NbTaC (space group P$\bar{3}$m1, no. 164), -0.75% biaxial strain parallel to (11$\bar{2}$0) | DFT-PBE | computed band gap: 0.00 eV
HZO (space group Pc, no. 7) | HSE06@PBE | computed band gap: 5.91 eV
Bi$_2$HfSrSb$_2$ (space group Aem2, no. 39) | WC | computed band gap: 0.00 eV
titania (space group P6$_2$22, no. 180) | WC | computed band gap: 3.30 eV [experiment: TiO2 (phase not stated): band gap 3.0 eV (bulk)]
Zn$_3$MgS$_4$ (space group P$\bar{4}$3m, no. 215), -1.5% biaxial strain parallel to (111) | DFT-PBE | computed band gap: 2.29 eV [experiment: Zn0.75Mg0.25S (alloy, P63mc): band gap 3.95 eV (film, 300 K, optical transmission)]
Al$_3$AsSb$_2$ (space group Imm2, no. 44) | PBE+D3(BJ) | computed band gap: 1.01 eV
MoSeTe (space group P$\bar{6}$m2, no. 187), biaxially strained by +3.6% in the (0001) plane, cell otherwise fixed | HSE06@PBE (remark: doubtful: the step to a band edge, which was taken from another method's bands, may not hold here) | computed band gap: 0.62 eV
BiBa2NbO6 (space group P4/mmm), on the lattice of YBa2NbO6 | DFT-PBEsol | computed band gap: 0.00 eV [experiment: BiBa2NbO6 (double perovskite, R-3): band gap 2.8 eV (film, 300 K, UV-vis-NIR absorption)]
lead zirconium oxide (space group P4mm, no. 99), lattice parameters set to PbTiO$_3$ values | DFT-PBEsol | computed band gap: 2.06 eV
Ge$_6$SiO$_8$ (space group P6$_3$mc, no. 186) | DFT-HSE06 | computed band gap: 3.60 eV
cadmium metaarsenate (space group P$\bar{3}$1m, no. 162), +1.5% biaxial strain parallel to (0001) | DFT-PBEsol | computed band gap: 1.85 eV
shandite-type SnInCo$_3$S$_2$, +0.75% shear deformation between [11$\bar{2}$0] and [0001] | DFT-PBE | computed band gap: 0.20 eV
zinc-blende lithium fluoride | DFT-PBEsol | computed band gap: 7.62 eV [experiment: LiF (rock salt, Fm-3m): band gap 13.7 eV (mostly low-temperature values)]
InScYN$_3$ (space group P3m1, no. 156), biaxially strained by +1.6% in the (10$\bar{1}$0) plane, cell otherwise fixed | PBE0 | computed band gap: 2.89 eV
SnHfSr$_2$O$_6$ (space group P4/mmm, no. 123), under 1.5 GPa | HSE06@PBE | computed band gap: 4.14 eV
RhIr (space group P4/mmm, no. 123) | RPBE | computed band gap: 0.00 eV